LDA run on (110) tetragonal zinc monoxide surface [I4cm, tetragonal], film thickness 13.5 Å finished: VBM depth below vacuum = 6.24 eV [observed: ZnO (P63mc): ionisation energy 7.47 eV]
r2SCAN run on Cs2PbF2Cl2 [I4/mmm], (100) surface, 12.2 Å film finished: VBM depth below vacuum = 5.17 eV
LDA run on Rb2SiH5F [I4mm], (100) surface, 11.4 Å film finished: VBM depth below vacuum = 4.36 eV
N12 run on (100) tetragonal LaInOSe2 surface [P4/nmm, tetragonal], film thickness 8.2 Å finished: VBM depth below vacuum = 4.39 eV
HISS run on (100) monoclinic YAgS2 surface [P2/m, monoclinic], film thickness 19.4 Å finished: VBM depth below vacuum = 5.80 eV
HSE06 run on CdS [R3m], (11-20) surface, 8.2 Å film finished: VBM depth below vacuum = 6.66 eV [observed: CdS (P63mc): ionisation energy 7.26 eV (photoemission)]
LDA run on (001) orthorhombic diyttrium triselenide surface [Fddd, orthorhombic], film thickness 6.0 Å finished: VBM depth below vacuum = 5.18 eV
HSE06 run on Fr2Se, slab cut parallel to the (110) plane, t ≈ 15 Å, outermost Fr atoms replaced with Cs finished: VBM depth below vacuum = 3.60 eV
PBEsol run on (110) orthorhombic Rb3TaSe2Po2 surface [Fmm2, orthorhombic], film thickness 12.7 Å finished: VBM depth below vacuum = 4.83 eV
r2SCAN run on (11-20) trigonal In2Ga2AsSb3 surface [P3m1, trigonal], film thickness 8.8 Å finished: VBM depth below vacuum = 5.02 eV
LDA run on monoclinic PbMn2Br6 [C2/m, monoclinic], 2D sheet, 1L nanosheet finished: VBM depth below vacuum = 6.23 eV
HSE06 run on (010) monoclinic Ba2Bi2O2Te3 surface [C2/m, monoclinic], film thickness 8.7 Å finished: VBM depth below vacuum = 4.60 eV